Computed values

We ran DD-RSH-CAM, as a correction to r²SCAN+rVV10 on wurtzite cadmium monosulfide (10-10) and found that its depth of the valence band maximum below the vacuum level from DD-RSH-CAM is 7.12 eV and its EA (DD-RSH-CAM) is 4.29 eV. In the lab, CdS (P63mc) shows an ionisation energy of 7.21 eV and an electron affinity of 4.8 eV (single crystal, photoemission). When monoclinic Ac2GaN3 (010) in C2/c (against: GaN) is calculated with DD-RSH-CAM, as a correction to r²SCAN+rVV10 (remark: about 1.3 eV more on a face of like energy), the depth of the valence band maximum below the vacuum level from DD-RSH-CAM is 2.64 eV and the EA (DD-RSH-CAM) is -0.24 eV. When wurtzite zinc monoxide (10-10) in P63mc is calculated with DD-RSH-CAM, as a correction to r²SCAN+rVV10, the depth of the valence band maximum below the vacuum level from DD-RSH-CAM is 8.00 eV and the EA (DD-RSH-CAM) is 4.06 eV. When it is measured, the ionisation energy is 7.82 eV ((10-10) face) and the electron affinity is 4.6 eV ((10-10) face). We ran DD-RSH-CAM, as a correction to r²SCAN+rVV10 on the (001) surface of Cs2Ag2TeS in Pmma and found that its depth of the valence band maximum below the vacuum level from DD-RSH-CAM is 2.16 eV and its EA (DD-RSH-CAM) is -0.16 eV. We ran DD-RSH-CAM, as a correction to r²SCAN+rVV10 on the (001) surface of Mg2HgTe3 in Pnnm and found that its depth of the valence band maximum below the vacuum level from DD-RSH-CAM is 6.07 eV and its EA (DD-RSH-CAM) is 3.63 eV. When triclinic Ga(OH)2F (11-1) in P-1 (against: InP) is calculated with DD-RSH-CAM, as a correction to r²SCAN+rVV10 (remark: about 0.5 eV less on a face of like energy), the depth of the valence band maximum below the vacuum level from DD-RSH-CAM is 11.87 eV and the EA (DD-RSH-CAM) is 3.36 eV. We ran DD-RSH-CAM, as a correction to r²SCAN+rVV10 on chalcopyrite silver gallium disulfide (110) and found that its depth of the valence band maximum below the vacuum level from DD-RSH-CAM is 6.87 eV and its EA (DD-RSH-CAM) is 3.98 eV. We ran DD-RSH-CAM, as a correction to r²SCAN+rVV10 on rhombohedral CaCdIn(OH)S3 (0001) in R-3m (against: water) and found that its depth of the valence band maximum below the vacuum level from DD-RSH-CAM is 7.67 eV and its EA (DD-RSH-CAM) is 5.07 eV. When the (0001) surface of PbO2 in P-3m1 is calculated with DD-RSH-CAM, as a correction to r²SCAN+rVV10, the depth of the valence band maximum below the vacuum level from DD-RSH-CAM is 9.48 eV and the EA (DD-RSH-CAM) is 7.50 eV. When orthorhombic Cd5(SH)S4Cl (010) in Pmn21 is calculated with DD-RSH-CAM, as a correction to r²SCAN+rVV10, the depth of the valence band maximum below the vacuum level from DD-RSH-CAM is 8.62 eV and the EA (DD-RSH-CAM) is 5.52 eV. We ran DD-RSH-CAM, as a correction to r²SCAN+rVV10 on tetragonal Zn3GaS4Br (001) in I-4 and found that its depth of the valence band maximum below the vacuum level from DD-RSH-CAM is 8.31 eV and its EA (DD-RSH-CAM) is 5.19 eV. We ran DD-RSH-CAM, as a correction to r²SCAN+rVV10 on hexagonal disodium telluride (11-22) in P63/mmc (against: water) and found that its depth of the valence band maximum below the vacuum level from DD-RSH-CAM is 5.67 eV and its EA (DD-RSH-CAM) is 2.17 eV.